DFT results

Compound; Space group; Case; Theory; Remark; Result; lab value
ScTeCl; -; two-dimensional crystal, uniaxial ε = +1% along the shortest lattice translation; HSEsol; -; calculated Eg^dir 2.998 eV; -
rhombohedral YAlO3 (yttrium aluminum oxide); R-3c, #167; +1.5% biaxial strain parallel to (0001); GGA-PBEsol; -; calculated band gap 4.79 eV; -
orthorhombic Ti4CrN5 (titanium chromium nitride); Immm, #71; -; vdW-DF2; -; formation energy -1.71 eV/atom; -
trigonal ordered CdSe0.25Te0.75; P3m1, #156; +1% biaxial strain parallel to (0001); GLLB-SC; -; calculated band gap 0.92 eV; -
ScTaO4; Pnc2; +1.6% uniaxial strain along [001], other dimensions held; GGA-PBE; -; "E_strain 2.326 meV per atom; tension-positive uniaxial stress 3.838 GPa"; -
wurtzite LiCl; -; -; optB88-vdW; without LO-TO splitting; highest Γ-point phonon frequency 376 cm-1; LiCl (Fm-3m): highest zone-centre phonon 201 cm⁻¹ (film, far-infrared transmission)
β-quartz SiO2; -; -; revPBE; -; atomic volume 14.2 A^3/atom; volume 13.23 Å³/atom (diffraction)
monoclinic VSnSe4 (vanadium tin selenide); P2/m, #10; -4.5% [010] uniaxial strain; DFT-LDA; -; "N(E) within ~0.4 eV of EF 0.542 states/eV per atom; maximum local spin moment 0.758 μB"; -
cubic PbCsF3; Pm-3m, #221; -0.5% [111] uniaxial strain; DFT-LDA; -; "cell parameter a 4.716 Å; crystallographic density Dx 6.286 g/cm3; average nearest-neighbor distance ⟨dNN⟩ 2.552 Å; smallest first-neighbour distance of fluorine 2.358 Å; first-shell F bond distance (max.) 2.358 Å; mean transverse strain ε_trans 0.207 %"; unstrained PbCsF3 (Pm-3m): a = 4.803 Å (298 K, neutron powder diffraction), density 6 g/cm³
orthorhombic TiCoNi2Al2 intermetallic; Amm2, #38; -; MACE-MPA-0 (machine-learned potential); -; formation energy -0.46 eV/atom; -
Sb2Se3; -; two-dimensional crystal; GGA-PBEsol; -; electron affinity χ 4.93 eV; -
tetragonal TiCoAgAl intermetallic; P4mm, #99; -; DFT-LDA; -; "N(E) within ~0.2 eV of EF 0.913 states/eV per atom; ⟨vF⟩ 2.552 10⁵ m/s; maximum local spin moment 0.000 μB"; -
MgNiO2; R-3m; -; MACE-MPA-0 (machine-learned potential); -; atomic volume 9.7 A^3/atom; -
orthorhombic TaSbO5; Cmcm, #63; -; HSE06 hybrid DFT; -; calculated band gap 3.98 eV; -
trigonal VMo3S7Se; P3m1, #156; -; HSE06 hybrid DFT; -; maximum local spin moment 1.172 μB; -
CuAlAs2P2; C2; -1.5% biaxial strain in the (001) plane; GGA-PBEsol; -; "cell parameter a 10.05 Å; lattice constant b 4.103 Å; c lattice constant 6.931 Å; crystallographic density Dx 4.609 g/cm3; average nearest-neighbor distance ⟨dNN⟩ 2.318 Å; smallest first-neighbour distance of arsenic 2.326 Å"; -
Bi2SbTe3; P-3m1; -1.6% biaxial strain in the (0001) plane; GGA-PBEsol; -; atomic volume 31.2 A^3/atom; -
tetragonal Ta5Co11 intermetallic; P4mm, #99; -; GGA-PBEsol; -; "crystallographic density Dx 13.26 g/cm3; average nearest-neighbor distance ⟨dNN⟩ 2.537 Å; cell parameter a 3.699 Å; c lattice constant 14.22 Å; average distance from the Ta site to its 12 nearest neighbors 2.595 Å"; -
monoclinic ordered Ta1.5Nb0.5Se5; Pm, #6; -; GGA-PBE; -; calculated band gap 0.43 eV; -
tetragonal WAl4 intermetallic; I4/m, #87; -1.2% biaxial strain parallel to (100); GGA-PBE; doubtful: the cells may differ in a second way, such as a distortion that only some of them made, so their differences needn't come from the stated change; "N(E) within ~0.2 eV of EF 0.429 states/eV per atom; E_strain -0.439 meV per atom; average in-plane stress (tensile positive) -0.486 GPa"; -
rhombohedral C5Si9; R3m, #160; -; MACE-MPA-0 (machine-learned potential); -; "elastic stiffness c44 64.18 GPa; isotropic Poisson ratio (VRH) 0.296; Vickers hardness predicted by an empirical model 10.34 GPa; longitudinal sound velocity vl (polycrystalline) 8.876 km/s; transverse sound velocity vt of the polycrystalline aggregate 4.776 km/s; Debye temperature (elastic) 686.5 K"; -
monoclinic ordered Sn0.25Ge0.75O2; P2, #3; -2% [001] uniaxial strain; GGA-PBEsol; -; "E_strain 3.981 meV per atom; tension-positive uniaxial stress -6.150 GPa"; -
orthorhombic IrAgCu2 intermetallic; Pmm2, #25; -; GGA-PBEsol; -; "crystallographic density Dx 13.02 g/cm3; average nearest-neighbor distance ⟨dNN⟩ 2.607 Å; cell parameter a 2.669 Å; lattice constant b 4.278 Å; c lattice constant 4.771 Å; average distance from the Ir site to its 12 nearest neighbors 2.664 Å"; -
tetragonal InY2AlN4 (indium yttrium aluminum nitride); P-4m2, #115; -; r2SCAN meta-GGA; -; bulk modulus K 127 GPa; -
monoclinic TaInAs2Cl2; Pm, #6; +0.8% biaxial strain parallel to (001); optB88-vdW; -; "E_strain 0.571 meV per atom; average in-plane stress (tensile positive) 0.380 GPa"; -
trigonal ordered ZnS0.5Se0.5; P3m1, #156; -4.5% biaxial strain parallel to (0001); GGA-PBEsol; -; (0001) out-of-plane strain 3.013 %; -
BiSbTe3; -; two-dimensional crystal, biaxially strained in plane by +1.5%; HSE06@PBE; doubtful; E_vac − E_VBM 5.34 eV; -
tetragonal GeZrO4; P-4m2, #115; -; GGA-PBEsol; -; atomic volume 10.5 A^3/atom; GeZrO4 (I41/a): volume 10.41 Å³/atom (diffraction)
Tl3NbS2Se2; Fmm2; -; PET-MAD-S 1.6 (machine-learned potential); without LO-TO splitting; highest Γ-point phonon frequency 420 cm-1; -
trigonal LaAlP2 (lanthanum aluminum phosphide); P3m1, #156; -; GGA-PBEsol; -; atomic volume 27.0 A^3/atom; -
MnGaSe2I; P2/m; -; GGA-PBEsol; -; magnetization M 0.00 μ_B/atom; -
orthorhombic ordered Si0.5Sn0.5; Pmma, #51; -2.4% biaxial strain parallel to (001); GGA-PBEsol; -; "cell parameter a 4.054 Å; lattice constant b 4.147 Å; c lattice constant 6.152 Å; crystallographic density Dx 4.713 g/cm3; average nearest-neighbor distance ⟨dNN⟩ 2.482 Å; smallest first-neighbour distance of silicon 2.397 Å"; -